First-principles data

the Sr-Mg-Bi compound SrMgBi2 (I4/mmm) was studied in DFT-r2SCAN, where its cell volume per atom equals 32.2 Å^3/atom.
titanium tin sulfide (TiSnS4) (Imma) was studied in PET-MAD-S 1.6 (machine-learned potential), where its cell volume per atom equals 21.9 Å^3/atom.
Within MACE-MPA-0 (machine-learned potential), vanadium aluminum germanide (V8AlGe2) (C2/m) is found to have a cell volume per atom of 13.6 Å^3/atom.
erbium titanium germanide (ErTiGe) (P4/nmm) was studied in DFT-r2SCAN, where its cell volume per atom equals 21.1 Å^3/atom. In experiments on it, the volume is 20.07 Å³/atom (diffraction).
the Ti-Zn-Sn compound Ti2ZnSn (I4/mmm) was studied in DFT-r2SCAN, where its cell volume per atom equals 17.0 Å^3/atom.
Within AM05, NaLiBeGeSe4 (I-4) is found to have a cell volume per atom of 23.2 Å^3/atom.
Within DFT-r2SCAN, potassium thallium copper chloride (KTlCu2Cl4) (I222) is found to have a cell volume per atom of 26.5 Å^3/atom.
Within DFT-HSE06, the Co-Fe-Ni compound CoFe3Ni8 (Fmmm) is found to have a cell volume per atom of 11.2 Å^3/atom.